α-germanium selenide, two-dimensional structure, 4L by DFT-LDA => VBM depth below vacuum 4.85 eV [experiment: GeSe (orthorhombic layered, Pnma): ionisation energy = 5.48 eV (XPS)]
Cu2InAlO4 [Pnnm] by MACE-MPA-0+D3(BJ) (machine-learned potential) => bulk elastic modulus 149 GPa
TaSiC2 [P3m1], neutral Si-on-Ta antisite (site 1 of 3), 36-atom cell by DFT (PBE) => average DOS within approximately ±0.4 eV of the Fermi level 0.335 states/eV per atom
CoPtSi4 (11-20) [R-3m], 3.9 Å slab by DFT (PBE) => work function φ 4.72 eV
wurtzite gallium arsenide (10-10), 10.6 Å slab by PET-MAD-S 1.6 (machine-learned potential) => E_surf 0.59 J/m^2 [experiment: GaAs (F-43m): surface energy = 0.76 J/m² ((110) face, fracture surface energy)]
SnGeO4 (110) [I4_1md], 9.4 Å slab by DFT (PBEsol) => theoretical VBM–CBM gap 1.50 eV
Al2PSb [Pmn21] by HSE06@PBE => theoretical VBM–CBM gap 1.15 eV
MgZnF4 (100) [P-42_1m], 4.7 Å slab by HSE06@PBE => electron affinity 3.77 eV